AlGd3O6 (space group Cmc2_1, no. 36), (110) face by r²SCAN -> surface energy 1.07 J/m2
strontium tellurite (space group P2_1/m, no. 11) by r²SCAN -> modulus of elasticity in shear 22 GPa, Young's modulus E 59 GPa
Cs2LiTlF6 (space group Fm-3m) by r²SCAN -> theoretical energy band gap 4.20 eV
dierbium trisulfide (space group Pnma, no. 62) by HSE06, without spin-orbit coupling (remark: 4f levels left out) -> theoretical absorber band gap in the cell 1.38 eV [expt.: Er2S3 (monoclinic, P21/m): band gap 2.58 eV (single crystal)]
CoNi (space group Fd-3m, no. 227), (110) face by r²SCAN -> surface energy 2.55 J/m2
GaSr4Zn3 (space group Pmm2, no. 25) by r²SCAN -> net spin moment 0.09 μ_B/atom
B4Rh5Sr2 (space group Fmmm, no. 69) by r²SCAN -> density 7.76 g/cm³, energy relative to competing phases 1 meV atom⁻¹, cohesion energy 5.69 eV/atom, DOS(E_F) 0.41 per eV per atom
Ga2O6Sr3 (space group I4/mmm, no. 139), (101) face by r²SCAN -> surface energy 0.93 J/m2
H4Na2O7Te2 (space group P-1, no. 2) by diffusion Monte Carlo on cohesion (with LDA's fixed nodes) -> DMC cohesive energy 3.63 eV/atom
AgLi2Sb (space group F-43m, no. 216) by r2SCAN+rVV10 -> net spin moment 0.00 μ_B/atom
Ba3O8Ta2 (space group R-3m, no. 166) by HSE06 -> theoretical direct gap E_g^dir 6.10 eV, density 6.54 g/cm³, energy relative to competing phases 42 meV atom⁻¹
IrO4Sc (space group P2_1/c, no. 14) by r²SCAN -> formation energy from the elements -2.06 eV/atom
α-molybdenum(IV) telluride by HSE06 -> theoretical direct gap E_g^dir 1.41 eV, bandgap calculated with spin–orbit coupling (SOC) 1.14 eV [expt.: smallest direct gap 1.03 eV (room-temperature photoluminescence), band gap 1.0 eV (2H)]
O8W3 (space group Cmmm, no. 65) by r²SCAN (remark: the magnetic order is undecided) -> maximum local moment m_max 0.42 μ_B, μ_0M 0.10 T, absolute spin polarisation at the Fermi level 35 %, energy by which FM order is favored over the best competing order -1 meV per magnetic atom
Cd5TeS4 (space group I-4m2) by r²SCAN -> mean atomic volume 27.1 Å^3/atom
K2NiF4-type MnO4Sr2 by r2SCAN+DMFT at 600 K -> proportion of states on the magnetic ions at the poorer edge of the DMFT band gap, defined as 0 if the gap is absent or set by a broad band 73 %
BaNi8As4 (space group I4/m) by r²SCAN -> formation energy from the elements -0.45 eV/atom
BeN2Ti4 (space group Cmcm, no. 63), temperature: 300 by Boltzmann equation in PET-MAD, on a structure that the potential relaxed and DFT didn't -> mean ratio of phonon linewidth to phonon frequency at room temperature from the Boltzmann equation with MLIP force constants 0.41 %, coherence (tunnelling) conductivity normalised to total κ_L at room temperature (BTE, MLIP force constants) 0.85 %, fraction of the scattering of heat-carrying phonons arising from four-phonon (4ph) processes at room temperature in a Boltzmann transport calculation with a machine learning interatomic potential (MLIP) 3.5 %, MLIP-BTE mean free path Λ_50 at 50% thermal conductivity accumulation at room temperature 95.7 nm
NaCl-type strontium monoselenide by AFQMC on cohesion (against r2SCAN) -> change in cohesive energy on going from DFT to auxiliary-field QMC -0.02 eV/atom
anorpiment (arsenious sulfide) by G0W0 from r2SCAN (with r2SCAN's spin-orbit coupling added) -> theoretical lowest direct G₀W₀ quasiparticle gap including SOC 3.22 eV, theoretical direct QP gap minus fundamental QP gap (G_0W_0, SOC included) 0.24 eV
P2PbS6 (space group R3, no. 146) by r2SCAN+rVV10 -> compression modulus 23 GPa
double perovskite barium indium tantalate by HSE06 -> theoretical direct gap E_g^dir 5.96 eV
SrGeN (space group P4/nmm) by r²SCAN -> net spin moment 0.00 μ_B/atom
NbCrGe (space group P-62m) by PBEsol -> net spin moment 0.00 μ_B/atom